Formula, Space group, System, measured, Method, Remark, V/N [Å^3/atom]
In2Al4As3P3, P3m1, -, -, DFT (r2SCAN), -, 23.3
Cs2ThCl6, Fm-3m, -, Cs2ThCl6 (P-3m1): volume 33.68 Å³/atom (diffraction), MACE-MPA-0 (machine-learned potential), -, 38.8
NbMoWPt2Si6, P1, P1 order with 100% unlike pairs, -, PET-MAD-S 1.6 (machine-learned potential), -, 14.5
Zr6FeIn5, Immm, -, -, PET-OMat-S (machine-learned potential), -, 21.3
Pt3In2, P63/mmc, -, -, PET-OMat-S (machine-learned potential), -, 19.4
IrAl5, P4/mmm, -, -, DFT (LDA), -, 15.1
Cs2InBiI6, Fm-3m, +3% biaxial strain in the (111) plane, -, hybrid DFT (HSE06), -, 51.9
ZnAl2SnN4, I-42m, -, -, PET-MAD-S 1.6 (machine-learned potential), -, 11.8
PdIn5, P4/mmm, -, -, PET-OMat-S (machine-learned potential), -, 26.9
Ag2PbSnO4, P-6m2, at 12 GPa, -, PET-OMAD-S (machine-learned potential), -, 14.9
ordered Zr0.75Ti0.25PtPd2, I4/mmm, -, -, DFT (r2SCAN), -, 15.8
K2LiMnH6, P-3m1, -, -, r2SCAN+rVV10, -, 13.1
ZrTa2Ti3Sn3, Amm2, -, -, r2SCAN+SOC, -, 19.5
Ta3Sn, Pm-3n, -, volume 18.36 Å³/atom (diffraction), DFT (r2SCAN), -, 18.6
PbLaAgSe3, P21/m, -, -, PET-MAD-S 1.6 (machine-learned potential), -, 28.2
Ti2N2O, P-3m1, -, -, MACE-MPA-0 (machine-learned potential), -, 10.2
wolframite-type MnMoO4, P2/c, -0.75% biaxial strain in the (001) plane, unstrained MnMoO4 (C2/m): volume 14.23 Å³/atom (diffraction), DFT-PBEsol, -, 10.8
MgCoIrSn, F-43m, +3% biaxial strain in the (110) plane, -, DFT-PBEsol, -, 15.3
ordered CuBS1.5Se0.5, Pc, +1.5% uniaxial strain along [100], -, DFT (r2SCAN), -, 14.8
SnH3Cl, Cmc21, at 1 GPa, -, MACE-MPA-0+D3(BJ) (machine-learned potential), doubtful: it relaxed to a cell whose proportions differ from the given one's by over 8%, 16.4
CoNi7Si2Ge2, Pm, +2% biaxial strain in the (010) plane, -, DFT (r2SCAN), -, 11.3
YSc2AlN4, C2/m, -, -, PET-OMat-S (machine-learned potential), -, 11.7
Lu3GaO, Pm-3m, -, -, TM, -, 18.6
rhombohedral graphite (C), -, +0.75% uniaxial strain along [11-20], unstrained C (R-3m): volume 8.74 Å³/atom (diffraction), r2SCAN+rVV10, -, 8.8
C6Cl2N2S4, P21/c, -, "volume 16.90 Å³/atom (293 K, diffraction)", rVV10, -, 16.5
MoPt2Se5Te, Cm, -0.75% uniaxial strain along [010], -, optPBE-vdW, -, 24.3
TiW2Al5, P4/mmm, -, -, EAM (force field), -, 17.0
Cu3AgO4, P2, -, -, MACE-MPA-0 (machine-learned potential), -, 12.0
ordered Ta0.25Nb0.75As0.5P0.5, C2, +3% biaxial strain in the (001) plane, -, DFT-PBEsol, -, 17.1
Sb2RuFeO6, P4/mmm, -, -, DFT (r2SCAN), -, 11.9
Ba2NbO4, I4/mmm, -, -, DFT-PBEsol, -, 15.7
Ta2Ir5RuGe4, I4/mmm, -, -, hybrid DFT (HSE06), -, 14.5